First-principles data

| formula | symmetry | functional | cell volume per atom [Å^3/atom] | expt. |
|---|---|---|---|---|
| In4Al2P5As | Pm | DFT (PBEsol) | 24.0 | - |
| tetragonal GeSc2Te4 | I-4m2, no. 119 | MACE-MPA-0 (machine-learned potential) | 29.6 | - |
| tetragonal LiMgN | P4_2/mmc, no. 131 | PET-OMat-S+D3(BJ) (machine-learned potential) | 10.1 | - |
| CdTeMoO6 | P-421m | rev-vdW-DF2 | 14.1 | volume = 14.05 Å³/atom (diffraction) |
| triclinic SrCa3Pd4In2 | P1, no. 1 | r2SCAN meta-GGA | 23.7 | - |
| GaInO3 | Cm | SevenNet-l3i5 (machine-learned potential) | 12.5 | GaInO3 (P63/mmc): volume = 11.42 Å³/atom (diffraction) |
| FeW3Co2Ni2 | Cmm2 | DFT-LDA | 12.0 | - |
| cubic VNiSi | F-43m, no. 216 | PET-OMat-S (machine-learned potential) | 13.6 | - |
| Ir | - | PW91 | 14.5 | volume = 14.15 Å³/atom (diffraction) |
| orthorhombic FeTeS | Pmn2_1, no. 31 | DFT (PBEsol) | 16.7 | - |
| LiZn | Pm-3m | DFT (PBEsol) | 14.0 | LiZn (Fd-3m): volume = 15.14 Å³/atom (diffraction) |
| orthorhombic Mg3ZnTe4 | Cmmm, no. 65 | r2SCAN meta-GGA | 26.0 | - |
| cubic perovskite SrNbO3 | Pm-3m, no. 221 | r²SCAN+rVV10 | 13.1 | SrNbO3 (Pnma): volume = 13.07 Å³/atom (diffraction) |
| orthorhombic WMoSi4 | Cmmm, no. 65 | SevenNet-l3i5 (machine-learned potential) | 13.6 | - |
| monoclinic VMnB8 | P2/m, no. 10 | DFT (PBE) | 7.5 | - |
| rhombohedral InGaZnO4 | R3m, no. 160 | DFT (PBEsol) | 11.7 | - |